Compound & Symmetry & System & Functional & Cell volume per atom [Å3/atom] & observed \\
\hline
BP & P63mc & - & r²SCAN & 11.7 & BP (F-43m): volume = 11.68 Å³/atom (diffraction) \\
KTh2N3 (potassium thorium nitride) & P-3m1 & - & r²SCAN+rVV10 & 18.9 & - \\
AgPo2I & P21/c & - & r²SCAN+rVV10 & 35.0 & - \\
KBF4 & I41/a & - & r²SCAN & 13.4 & KBF4 (Pnma): volume = 13.90 Å³/atom (diffraction) \\
HoInCl6 (holmium indium chloride) & R-3 & - & r²SCAN+rVV10 & 25.4 & - \\
alpha-AgGaO2 & R-3m & - & r²SCAN+rVV10 & 11.8 & AgGaO2 (Pna21): volume = 13.59 Å³/atom (293 K, diffraction) \\
Ba2AlSbO6 & R-3m & - & r²SCAN & 13.4 & - \\
NpRu2Si2 (neptunium ruthenium silicide) & I4/mmm & - & r²SCAN & 16.8 & volume = 16.33 Å³/atom (diffraction) \\
Ni-Bi compound NiBi3 & Pnma & - & r²SCAN+rVV10 & 26.1 & - \\
Na-Ba-Mg-Ag compound NaBaMgAg & P4/nmm & - & r²SCAN & 33.7 & - \\
LaAlGe & I41md & - & PBE & 23.7 & volume = 23.23 Å³/atom (diffraction) \\
antifluorite K2O & - & - & r²SCAN & 21.5 & volume = 22.22 Å³/atom (diffraction) \\
CmAl4 & Imma & - & r²SCAN & 19.0 & - \\
Zr8Pt8Au8O (zirconium platinum gold oxide) & Pm & NSP calculation & r²SCAN & 17.8 & - \\
cubic ZrO2 & Fm-3m & - & r²SCAN+rVV10 & 10.9 & volume = 10.99 Å³/atom (diffraction) \\
BaPdAs (barium palladium arsenide) & P213 & - & PBEsol & 25.2 & - \\